Simulation summary

We ran r2SCAN on the point defect Ti(Nb) (site 1 of 6) in Nb4AsP3 (space group Pmm2, no. 25) (1 of 16 replaced) and found that its substitution energy is -0.06 eV. When Cu2Ca2Si (space group C2/c, no. 15) is calculated with r²SCAN+D3(BJ), the volume is 19.0 Å³/atom. When a (110)-oriented surface of Rh3ScY2 (space group P4/mmm, no. 123) (slab thickness = 9.3 Å) is calculated with MS1 (remark: doubtful: it includes the strain energy of another functional's geometry), the surface energy is 1.45 J/m2. We ran r2SCAN on the point defect Cu(i)⁰ in CuAg3 (space group P4/nmm, no. 129) (32-site supercell) and found that its density of states within about 0.4 eV of the Fermi level is 0.266 states/eV per atom. We ran r2SCAN on the point defect Si(Al) (next to 2 P and 2 Sb) in AlIn2PSb2 (space group Cm, no. 8) (1 of 6 replaced) and found that its theoretical gap between filled and empty levels is 0.000 eV. When an ultrathin sheet of Ge2SeTe (space group Pmc2_1, no. 26) (3L) is calculated with HSE06 (remark: doubtful: the cells may differ in a second way, such as a distortion that only some of them made, so their differences needn't come from the stated change), the theoretical smallest direct gap is 0.677 eV. We ran PBEsol on the point defect Co(Al) in AlY3O6 (space group Cmc2_1, no. 36) (1 of 4 replaced) (remark: doubtful: the cell isn't fully relaxed) and found that its theoretical widest gap near the Fermi level is 1.916 eV and its theoretical gap between filled and empty levels is 0.000 eV. We ran r²SCAN+rVV10 on NbPt2S3Te3 (space group Cm) and found that its volume is 24.0 Å³/atom. When Ga3InSe3S (space group Pm, no. 6) is calculated with r²SCAN+D3(BJ), the formation energy is -0.69 eV/atom. We ran HSE06 on a neutral Ag vacancy (site 2 of 2) in Ag2HgGeTe4 (space group I-4) (32-atom cell) and found that its theoretical widest gap near the Fermi level is 0.730 eV and its theoretical gap between filled and empty levels is 0.000 eV. When the point defect Ti(Mo) in Ni5Mo (space group F-43m, no. 216) (1 of 4 replaced) is calculated with PBEsol+SOC, the density of states within about 0.4 eV of the Fermi level is 0.965 states/eV per atom. We ran r2SCAN on Si substituting for Al (14-fold site) in ScTiCu4Al2 (space group P4/mmm) (1 in 8) and found that its substitution energy is 0.50 eV. We ran WC on the point defect C(i)⁰ in MnHf4 (space group I4/m, no. 87) (25-atom supercell, Hf-rich conditions) (remark: doubtful: it includes the strain energy of another functional's geometry) and found that its formation energy is -1.75 eV. We ran PET-OMAD-S (machine-learned potential) on a (001)-oriented surface of Sc2GeTe4 (space group P-1, no. 2) (slab thickness = 6.4 Å) and found that its surface energy is 0.49 J/m2. When a (110)-oriented surface of ZnCaBaAs2 (space group Cmc2_1, no. 36) (slab thickness = 12.5 Å) is calculated with HSE06, the theoretical band gap is 1.44 eV. When W2NbS3Te3 (space group Cm, no. 8) is calculated with rev-vdW-DF2, the density of states within about 0.4 eV of the Fermi level is 0.362 states/eV per atom. When the point defect V(Pd)⁰ (site 2 of 4) in Al2Pd9Ti (space group P4/mmm, no. 123) (48-site supercell) is calculated with HSE06, the density of states within about 0.4 eV of the Fermi level is 0.339 states/eV per atom. We ran BLYP on the (110) surface of Ta2Ru3IrAl2 (space group P4mm) (10.8 Å film) and found that its density of states within about 0.2 eV of the Fermi level is 0.359 states/eV per atom. We ran HSE06 on a (110)-oriented surface of AlPt2Ti (space group P4/mmm, no. 123) (slab thickness = 6.0 Å) (remark: doubtful: it includes the strain energy of another functional's geometry) and found that its surface energy is 1.85 J/m2. When a neutral C interstitial in Mg2Ag3In (space group Cmmm) (36-atom cell) is calculated with r2SCAN, the density of states within about 0.4 eV of the Fermi level is 0.258 states/eV per atom. We ran WC on Sn7BeRu4 (space group Imma, no. 74) (dopants far apart) (remark: doubtful: it includes the strain energy of another functional's geometry) and found that its interaction energy of the pair (negative for attraction) is -0.088 eV. When the point defect Zn(Ga) (next to 1 P and 3 Sb) in Ga3InP3Sb (space group P3m1, no. 156) (1 of 12 replaced) is calculated with PBEsol (remark: doubtful: the moment doesn't fit the electron count, so bands are partly filled on this k-mesh), the theoretical gap between filled and empty levels is 0.000 eV. When a (001)-oriented surface of CuNi2 (space group C2/c, no. 15) (slab thickness = 4.0 Å) is calculated with EAM (force field), the surface energy is 1.63 J/m2. We ran MS1 on the (101) surface of Rb2TeAt6 (space group I4/m) (13.5 Å film) and found that its theoretical band gap is 1.42 eV. When the point defect V(Zn)⁰ (5-fold site) in AlGa4Zn3Ca2 (space group P-4m2, no. 115) (40-site supercell) is calculated with HSE06, the density of states within about 0.4 eV of the Fermi level is 0.267 states/eV per atom. We ran GAM on a (100)-oriented surface of SnCs2Br4I2 (space group I4/mmm, no. 139) (slab thickness = 7.9 Å) and found that its theoretical smallest direct gap is 1.431 eV. Measurements on SnCs2Br4I2 (alloy, Fm-3m) find an optical gap of 1.63 eV (film, UV-vis-NIR absorption edge). We ran r2SCAN on SnAuBa (space group Imm2, no. 44) and found that its density of states within about 0.4 eV of the Fermi level is 0.352 states/eV per atom. When a (110)-oriented surface of ZnPt4Fe (space group P4/mmm, no. 123) (slab thickness = 5.8 Å) is calculated with PBEsol, the density of states within about 0.2 eV of the Fermi level is 0.952 states/eV per atom, the spin polarisation near the Fermi level is -13.77 % and the largest spin moment on one atom is 3.245 μB. We ran HSE06 on the point defect Ag(Sn) (site 1 of 2) in tin(IV) sulfide (SnS2) (space group R-3m, no. 166) (1 of 12 replaced) and found that its theoretical widest gap near the Fermi level is 0.514 eV and its theoretical gap between filled and empty levels is 0.000 eV. When undoped SnS2 (P-3m1) is measured, the band gap is 2.28 eV (single crystal, 300 K, indirect, XPS and IPES). When a neutral Fe-on-Pd antisite (site 4 of 5) in NbFePd14 (space group P4/mmm) (32-atom cell, from the pure elements) is calculated with PBEsol, the formation energy is 0.17 eV. We ran r2SCAN on I substituting for Se (next to 3 Cu and 1 Hf) in Cu2HfSe2Te (space group P-1) (1 in 8) and found that its lattice constant a is 3.952 Å, its lattice constant b is 7.259 Å, its lattice constant c is 10.08 Å, its mean distance from the doped site to its 4 nearest neighbours is 2.745 Å and its change in volume per atom is 0.938 %. When the point defect V(S)⁰ (site 1 of 5) in Zn6HgS5Se2 (space group R3m, no. 160) (42-atom simulation cell, with respect to the elemental phases) is calculated with PBEsol, the formation energy is 3.69 eV.